| formula | symmetry | observed | functional | result |
|---|---|---|---|---|
| Pd4NiLa3 | P-6 | - | isotropic Eliashberg theory in PBEsol | Tc (isotropic Migdal–Eliashberg) 0.0 K |
| Ni2Ta | I4/mmm | volume 13.11 Å³/atom (diffraction) | r²SCAN | volume per atom 12.9 A^3/atom |